Calculated properties

Compound; Space group; Case; Functional; Remark; Average volume per atom [Å³/atom]; measured
PtTiSi; F-43m, no. 216; -; GGA-PBEsol; -; 16.6; -
Ba; Im-3m; -3% biaxial strain in the (001) plane; GGA-PBEsol; -; 56.8; unstrained Ba (Im-3m): volume 62.50 Å³/atom (5 K, diffraction)
Ba2YLuO5; P1; -; GGA-PBEsol; -; 17.7; -
Nb2S3O; Pm; -; rVV10; -; 18.9; -
Zr3GeO8; Pmmm, no. 47; -; r2SCAN+SOC; -; 12.1; Zr3GeO8 (I-42m): volume 10.91 Å³/atom (diffraction)
CoTiSi; P4/nmm, no. 129; -; GGA-PBEsol; -; 13.0; -
Cu2TaZr3Hf2; I4mm, no. 107; -; BEEF-vdW; -; 19.7; -
GaLiC; F-43m, no. 216; -; GGA-PBEsol; doubtful: two programs disagree under PBEsol; 10.0; -
ZnLa2Ca; P4/mmm, no. 123; -; WC; -; 31.7; -
Pt3Hf2Sc; P4/mmm, no. 123; -; r²SCAN; -; 18.2; -
MoZnN2; P6_3/mmc, no. 194; under biaxial strain of -1.5% in the (10-10) plane; AM05; -; 9.4; -
Zn2HgMg2Se5; I-4m2, no. 119; at p = 1 GPa; PET-MAD-S 1.6+D3(BJ) (machine-learned potential); -; 24.6; -
CdMgSTe; P3m1, no. 156; -0.5% [0001] uniaxial strain; HSE; -; 29.1; -
InGeSbTe3; P3m1, no. 156; -; GGA-PBEsol; -; 29.1; -
vanadium(V) oxide; P-1, no. 2; at p = 12 GPa; SevenNet-0 (machine-learned potential); -; 11.4; V2O5 (Pmmn) at ambient pressure: volume 12.65 Å³/atom (diffraction)
gallium(II) sulfide; R-3m, no. 166; -; r2SCAN+D3(BJ)-ATM; -; 21.7; GaS (P63/mmc): volume 21.57 Å³/atom (diffraction)
ZnMg3O4; P4/nmm, no. 129; -; GGA-PBEsol; -; 9.4; -
CsAgAlF6; C2; -; HSE; -; 18.8; CsAgAlF6 (Pnma): volume 15.37 Å³/atom (diffraction)
calcium zirconate; R-3c, no. 167; -; MACE-MPA-0+D3(BJ) (machine-learned potential); -; 13.4; CaZrO3 (Pm-3m): volume 12.99 Å³/atom (diffraction)
Ni2ZrMg; Fm-3m, no. 225; -; r2SCAN-L; -; 15.1; -
GaTlSSe; P6_3mc, no. 186; -; PET-MAD-S 1.6+D3(BJ) (machine-learned potential); -; 25.9; -
Ir6MoV; Fm-3m, no. 225; -; r²SCAN; -; 14.2; -
rhombohedral molybdenum disulphide; -; +1.5% [11-20] uniaxial strain; rev-vdW-DF2; -; 18.0; unstrained MoS2 (R3m): volume 17.73 Å³/atom (diffraction)
Au2RbCsO4; Amm2, no. 38; at p = 3 GPa; AM05; -; 20.9; -
ZrMoZn4; F-43m; +1% biaxial strain in the (111) plane; GGA-PBEsol; -; 14.8; -
CaMg2I6; C2/m, no. 12; -; rVV10; -; 36.7; -
ZnCu2GeS3Te; Cm, no. 8; -; LDA; -; 19.6; -
PdYP; P6_3/mmc, no. 194; under biaxial strain of +1% in the (0001) plane; r2SCAN+rVV10; -; 18.8; -
La4C4SO3; Cm, no. 8; -; MACE-MPA-0+D3(BJ) (machine-learned potential); -; 19.0; -
GaNiTa; P-62m, no. 189; -; GGA-PBEsol; -; 13.9; -
In3AlPAs3; Pmm2; at 4 GPa; LDA; -; 23.9; -
Li4SrAs2; R-3m; -; MACE-MPA-0 (machine-learned potential); -; 19.3; -